Calculated properties

[LDA] MgGeO3 ilmenite, (0001) slab, 9.3 Å film: calculated band gap = 3.5 eV; vs measured: bulk MgGeO3 (Pbca): optical gap = 5.68 eV (polycrystal, 295 K, diffuse reflectance)
[vdW-DF-C09] rhombohedral AuCrO2 in R-3m, (11-20) slab, 6.1 Å film: net magnetic moment = 0.8 μB/atom
[optB88-vdW] orthorhombic CoNiB in Ima2: density of states within about 0.4 eV of the Fermi level = 1.151 states/eV per atom, spin polarisation near the Fermi level = -13.28 %, largest spin moment on one atom = 0.238 μB
[RPBE] trigonal Cu2AsBr in P3m1, (11-20) slab, 8.9 Å film (remark: doubtful: it includes the strain energy of another functional's geometry): surface energy = 0.0 J/m2
[PBEsol] monoclinic ZrTiO4 in C2/m, (100) slab, 12.2 Å film: electron affinity = 3.8 eV
[PBEsol] triclinic TiVO4 in P1, neutral vanadium monovacancy (v_V), 36-atom cell (remark: doubtful): density of states within about 0.4 eV of the Fermi level = 0.138 states/eV per atom, spin polarisation near the Fermi level = 45.68 %
[optB88-vdW] trigonal Hf2Se3Te in P-3m1, N atom occupying a Se lattice site (N_Se) (site 1 of 3), 5.56% N: density of states within about 0.4 eV of the Fermi level = 0.211 states/eV per atom
[Stillinger-Weber (force field)] cubic Hg4Te3S in P-43m: transverse speed of sound in a polycrystal = 1.405 km/s, elastic Debye temperature = 149.1 K